TiPtSi [F-43m], (001)-plane biaxial strain: -2.4% | r²SCAN | volume 16.5 Å3/atom
Co3Ni2Cu3Al8 [Pmm2], at 5 GPa | GGA-PBEsol | density of states N(E) averaged over approximately EF ± 0.4 eV 0.379 states/eV per atom | spin polarisation in the vicinity of the Fermi level 4.39 % | maximum atom-resolved spin moment 0.374 Bohr magnetons
tetragonal ZrOS, (001)-plane biaxial strain: +0.75% | LDA | volume 13.3 Å3/atom; vs measured: unstrained ZrOS (P213): volume = 15.40 Å³/atom (diffraction)
SnPS3 [P21/c] | HSE06@PBE | theoretical VBM–CBM gap 2.47 eV
33R-SiC, +0.8% axial strain in the [0001] direction | GGA-PBEsol | mean lateral strain ε_lat -0.074 %
YScO3 [P63/mmc], +1.6% axial strain in the [1-100] direction | MACE-MPA-0 (machine-learned potential) | volume 13.9 Å3/atom
Ca3NAs [Pnma], (010)-plane biaxial strain: +1% | PBE0@PBE | theoretical VBM–CBM gap 2.59 eV
CaTlBi [F-43m] | PBE+D3 | softest optical mode frequency at q = 0 (negative if unstable) 78.55 1/cm
Bi2FeAlO6 [P4/mmm] | PW91 | density of states N(E) averaged over approximately EF ± 0.2 eV 0.322 states/eV per atom | spin polarisation in the vicinity of the Fermi level -58.04 %
Nb3Al3C5 [P63/mmc] | GGA-PBE | density of states N(E) averaged over approximately EF ± 0.4 eV 0.303 states/eV per atom
Pb2Cd2SnS5 [R3m] | HSEsol | theoretical minimum direct band gap 0.940 eV
Al5Ga3N8 [P-4], (100)-plane biaxial strain: -2.4% | HSE06@PBE | theoretical VBM–CBM gap 4.46 eV
V2Fe3C2 [C2/c] | GGA-PBE | enthalpy of formation -0.17 eV per atom
NiAg2Cu4 [I4mm], -4.5% biaxial strain in the (001) plane, other dimensions held | optB88-vdW | density of states N(E) averaged over approximately EF ± 0.2 eV 0.324 states/eV per atom
BaAl2ZrO6 [R32] | rigid-ion Morse (force field) | softest optical mode frequency at q = 0 (negative if unstable) -228.5 1/cm
NiBr2 [P42/mnm] | rev-vdW-DF2 (remark: doubtful) | D_calc 5.544 g/cm^3 | ⟨dNN⟩ 2.434 Å | a 5.996 Å | lattice parameter c 3.641 Å | mean distance between the nickel site and the 4 closest atoms 2.434 Å; vs measured: NiBr2 (R-3m): density = 5.1 g/cm³
Hf2TiCN2 [P3m1] | GGA-PBE | a 3.190 Å | lattice parameter c 7.722 Å | D_calc 10.86 g/cm^3 | ⟨dNN⟩ 2.217 Å | shortest bond length from N to its first coordination sphere 2.213 Å | first-shell N bond distance (max.) 2.327 Å
MnVAs2Br2 [Pm], at 1 GPa | GGA-PBEsol | density of states N(E) averaged over approximately EF ± 0.2 eV 0.499 states/eV per atom | spin polarisation in the vicinity of the Fermi level -8.24 % | maximum atom-resolved spin moment 2.797 Bohr magnetons
CuTlO2 [R-3m], at the lattice parameters of NaTlO2 | GGA-PBE (remark: doubtful) | density of states N(E) averaged over approximately EF ± 0.2 eV 0.527 states/eV per atom
Zn2As2O7 [C2/m] | r²SCAN | shortest bond length from O to its first coordination sphere 1.684 Å | first-shell O bond distance (max.) 1.717 Å
SnC8Si [P1], P1 atomic arrangement with 80% mixed pairs | r²SCAN (remark: doubtful: it includes the strain energy of another functional's geometry) | enthalpy of formation 0.79 eV per atom
CoCl2, ultrathin sheet, uniaxial ε = -0.75% along the shortest lattice translation | PW91 | conduction band minimum below the vacuum level 6.07 eV
Ag3Cu4Al3 [P3m1], (0001)-plane biaxial strain: +4.5% | r²SCAN (remark: doubtful) | strain energy 28.18 meV atom⁻¹
Fe3Sn [Fm-3m] | MACE-MPA-0 (machine-learned potential) (remark: without LO-TO splitting) | maximum zone-center phonon frequency (no LO-TO splitting) 225 1/cm